Simulation summary

Crystal; Symmetry; System; Method; Remark; Result; experiment
anti-NiAs-type niobium(III) nitride; -; -; r2SCAN; -; "mean density of states in a window of roughly ±0.2 eV centred on EF 0.174 states/eV per atom; polycrystalline shear modulus in the Voigt-Reuss-Hill approximation 213.4 GPa; Young's modulus E in the Hill approximation 527.8 GPa; C11 618.2 GPa; C12 222.7 GPa; C13 162.9 GPa"; "NbN (hexagonal epsilon, P63/mmc): shear modulus = 201 GPa (ceramic, 300 K, ultrasonic measurements); NbN (ε, hexagonal, P63/mmc): Young's modulus = 480 GPa"
lithium aluminum tetrabromide (LiAlBr4); -; 2D form, on the lattice of LiAlCl4; HSE06; -; E_vac − E_CBM 3.22 eV; -
AlVC2; P3m1; -; revTPSS; -; mean density of states in a window of roughly ±0.2 eV centred on EF 0.264 states/eV per atom; -
LiScF4; R-3m; +4.5% shear strain between [0001] and [1-100]; LAK; doubtful; electron effective mass m* 7.39 mₑ; -